BaFe4O7 (space group P63/m) (+2.25% uniaxial strain along [1-100]) was studied in HSE (remark: not the ground state), where its calculated bandgap energy equals 2.46 eV.
orthorhombic acetic acid (C$_{2}$H$_{4}$O$_{2}$) was studied in rMS-RPBEl, where its calculated bandgap energy equals 5.53 eV.
Within HSE, ordered AuAl$_{0.25}$Ga$_{0.75}$Te$_{2}$ (space group P1, #1) is found to have a calculated bandgap energy of 1.43 eV.
PbSn$_{3}$Pd$_{8}$ (space group Pm, #6) (-3% uniaxial strain along [100], other dimensions held) was studied in GGA-PBEsol, where its calculated bandgap energy equals 0.00 eV.
ordered Hg$_{0.5}$Cd$_{0.5}$S$_{0.5}$Te$_{0.5}$ (space group R3m, #160) (on the lattice of HgZnSTe) was studied in vdW-DF2, where its calculated bandgap energy equals 0.00 eV.
Measurements on unstrained Al2SiO5 (kyanite, P-1) find a band gap of 9.4 eV (300 K, normal-incidence specular reflectance). kyanite (Al$_{2}$SiO$_{5}$) (-1.6% uniaxial strain along [100]) was studied in r²SCAN, where its calculated bandgap energy equals 6.73 eV.
FeRh$_{4}$ (space group R$\bar{3}$m, #166) was studied in HSE, where its calculated bandgap energy equals 0.00 eV.
Within WC, Ti3Ru2Ga3 (space group P-62m) is found to have a calculated bandgap energy of 0.00 eV.
Within r²SCAN+D3(BJ), TaS$_{2}$ (space group R$\bar{3}$m, #166) (+1.5% shear strain between [11-20] and [0001]) is found to have a calculated bandgap energy of 0.00 eV.
Experiment gives TiSe2 (P-3m1) at ambient pressure a band gap of 0.07 eV. Within r²SCAN+D3(BJ), 1T-TiSe$_{2}$ (at 4 GPa, started as octahedral (1T)) is found to have a calculated bandgap energy of 0.00 eV.
ZnNiPt$_{2}$ (space group I4/mmm, #139) (spins ferromagnetic) was studied in HSE, where its calculated bandgap energy equals 0.00 eV.
Ta$_{2}$Sr$_{3}$O$_{8}$ (space group R$\bar{3}$m, #166) was studied in GGA-PBEsol, where its calculated bandgap energy equals 4.11 eV.
PbSnBeMgP$_{4}$ (space group Aem2, #39) was studied in SCAN, where its calculated bandgap energy equals 0.48 eV.
In the lab, unstrained Mg3N2 (anti-bixbyite, Ia-3) shows a band gap of 2.8 eV. Within GGA-PBEsol, anti-La2O3-type Mg$_{3}$N$_{2}$ (+1.5% biaxial strain in the (11-20) plane) is found to have a calculated bandgap energy of 1.56 eV.
ZnMn$_{3}$Ca$_{4}$ (space group Pmm2, #25) (at 1.5 GPa) was studied in GGA-PBEsol, where its calculated bandgap energy equals 0.00 eV.
Within r²SCAN, PbFeHf$_{2}$ (space group Cmcm, #63) is found to have a calculated bandgap energy of 0.00 eV.
BiCdAsO$_{5}$ (space group P$\bar{1}$, #2) was studied in HSE, where its calculated bandgap energy equals 4.52 eV.
Within PBEsol+DMFT, TiBaP$_{2}$ (space group P4/nmm, #129) is found to have a calculated bandgap energy of 0.00 eV.
Within BEEF-vdW, Al$_{3}$Ni$_{3}$PtCo (space group Amm2, #38) (+1% biaxial strain in the (010) plane) is found to have a calculated bandgap energy of 0.00 eV.
Ga$_{5}$Ni$_{2}$Ba (space group Immm, #71) was studied in DFT-LDA, where its calculated bandgap energy equals 0.00 eV.
Ba2LaTaO6 (space group R-3) (-1% biaxial strain in the (11-20) plane) was studied in v2-sregTM (remark: doubtful: the cells may differ in a second way, such as a distortion that only some of them made, so their differences needn't come from the stated change), where its calculated bandgap energy equals 3.76 eV.
SiBi$_{4}$Te$_{7}$ (space group P$\bar{3}$m1, #164) (at 2 GPa) was studied in r²SCANh, where its calculated bandgap energy equals 0.86 eV.
Within DD-r²SCANH, InAl$_{5}$P$_{2}$As$_{4}$ (space group P3m1, #156) (+2% uniaxial strain along [1-100], other dimensions held) is found to have a calculated bandgap energy of 1.60 eV.
MoS$_{3}$ (space group Pnma, #62) (-1.2% biaxial strain in the (001) plane) was studied in r²SCAN+rVV10, where its calculated bandgap energy equals 0.85 eV.
LaAuZn2Si (space group Imm2) (+2.4% uniaxial strain along [100]) was studied in HSE, where its calculated bandgap energy equals 0.00 eV.
Within DD-r²SCANH, SnK$_{2}$As$_{2}$ (space group Ibam, #72) is found to have a calculated bandgap energy of 1.98 eV.
Within DFT-LDA, V$_{2}$CAs$_{2}$ (space group R$\bar{3}$m, #166) is found to have a calculated bandgap energy of 0.00 eV.
Within HSE, Pb3SeTe2 (space group P-3m1) is found to have a calculated bandgap energy of 1.06 eV.
Within M11, C$_{18}$H$_{16}$O$_{4}$S$_{2}$ (space group P2$_{1}$/c, #14) is found to have a calculated bandgap energy of 8.14 eV.
Within PBEsol+DMFT, CrPt5 (space group P4/mmm) (-0.5% biaxial strain in the (001) plane) is found to have a calculated bandgap energy of 0.00 eV.
In$_{4}$AuPdLa$_{12}$ (space group P$\bar{6}$2m, #189) (-2.25% biaxial strain in the (0001) plane, other dimensions held) was studied in HSE, where its calculated bandgap energy equals 0.00 eV.
In experiments on unstrained As2S2Se (amorphous), the optical gap is 1.79 eV (298 K, glass; edge at 15% transmission, 0.178 cm thick (absorption about 8 cm-1), optical transmission). Within rev-vdW-DF2, As2S2Se (space group R3m) (-0.5% biaxial strain in the (0001) plane) is found to have a calculated bandgap energy of 0.63 eV.